crystal  symmetry  system  method  remark  result  experimental value
ordered ScSbSe1.5Te1.5  Cm  -  PBE+D3(BJ)  -  volume 26.1 A^3/atom  -
Fe5ZnO8  F-43m  -0.5% uniaxial strain along [111]  GGA-PBEsol  not the ground state  volume 9.4 A^3/atom  -
Ni4SiGe3  Cm  -  GGA-PBEsol  -  volume 12.8 A^3/atom  -
zirconium nickel carbide (ZrNi3C4)  P63/m  -  GGA-PBE  -  enthalpy of formation 0.52 eV atom⁻¹  -
Pb2CoTeO6  Fm-3m  -  r²SCAN  not the ground state  electronic density of states near the Fermi level (within about 0.2 eV) 0.599 states/eV per atom; spin polarization near E_F -100 %; largest atomic spin magnetic moment 2.634 μB  Pb2CoTeO6 (P21/c): ordered moment = 2.43 μB (for Co, at 5 K, by neutron diffraction, on a powder)
MnMgSSe  R3m  -  MACE-MPA-0 (machine-learned potential)  not the ground state  VRH shear modulus G 34.16 GPa; VRH Young's modulus 88.43 GPa; second-order elastic constant C11 117.4 GPa; second-order elastic constant C12 49.66 GPa; second-order elastic constant C13 47.80 GPa; second-order elastic constant C33 119.5 GPa  -
scandium bismuth aluminum oxide (ScBiAl2O6)  P-3m1  -  MACE-MPA-0 (machine-learned potential)  -  enthalpy of formation -2.73 eV atom⁻¹  -
wurtzite ZnSe  -  -  GGA-PBE  doubtful  total (electronic + ionic) dielectric constant 10.5  ZnSe (F-43m): static permittivity = 8.66
In4Se3S  P3m1  -  optB86b-vdW  -  hole conductivity effective mass (directional harmonic mean) 0.113 mₑ  -
ordered Sn0.5Si1.5GeC  Pmm2  -  MACE-MPA-0 (machine-learned potential)  doubtful: it relaxed to a cell whose proportions differ from the given one's by over 8%  lowest zone-center optical phonon frequency (negative if imaginary) 40.59 cm⁻¹  -
AlB2N3  P3m1  -  r2SCAN+rVV10  doubtful: so small a gap may close between the k-points  computed energy band gap 0.03 eV  -
strontium lead hafnium oxide (SrPbHf2O6)  I-42m  -  GGA-PBE  doubtful  electron band mass 0.44 mₑ  -
B2 AlCo  Pm-3m  -  PET-OMAD-S (machine-learned potential)  -  VRH shear modulus G 114.3 GPa; VRH Young's modulus 283.0 GPa; second-order elastic constant C11 287.0 GPa; second-order elastic constant C12 126.5 GPa; second-order elastic constant C44 144.9 GPa; ν_H 0.238  Young's modulus = 294 GPa (B2)
Sb2Te3  -  2D slab, +1% biaxial strain in its plane  HSE06@PBE  -  computed energy band gap 0.96 eV  -
Sr2HfZrO6  Pmma  -  SevenNet-l3i5 (machine-learned potential)  -  volume 14.2 A^3/atom  -
Hg2SO4  P2/c  -  rev-vdW-DF2  -  hole conductivity effective mass (directional harmonic mean) 0.498 mₑ  -
Mo2TaCN2  Cm  -1.6% biaxial strain in the (100) plane  GGA-PBEsol  -  distance from carbon to the furthest atom in its first coordination sphere 2.204 Å; relative change in the (100) interplanar spacing 0.922 %  -
CO2  P6222  at 3 GPa  r²SCAN  doubtful  hole conductivity effective mass (directional harmonic mean) 1.687 mₑ  -
Sr2NbSnO6  P4/mmm  -  r²SCAN  -  volume 13.4 A^3/atom  -
ordered Mg0.5Zn0.5Se0.5Te0.5  Pmm2  +0.5% biaxial strain in the (001) plane  PET-OMat-S (machine-learned potential)  -  lowest zone-center optical phonon frequency (negative if imaginary) 57.69 cm⁻¹  -
ordered Mg0.4Zn0.6O  R3m  +2.4% biaxial strain in the (0001) plane, other dimensions held  rigid-ion Morse (force field)  -  energy relative to the unstrained structure 12.80 meV/atom; avg. in-plane stress (+ = tension) 6.828 GPa  -
intermetallic MgMo4Al  C2/m  +1.2% biaxial strain in the (001) plane  GGA-PBEsol  -  computed energy band gap 0.00 eV  -
iridium tungsten oxide (IrWO5)  I4mm  -  GGA-PBE  -  volume 17.2 A^3/atom  -
BiSbS3  P21/m  -  HSE06@PBE  -  computed min. direct gap 0.940 eV  -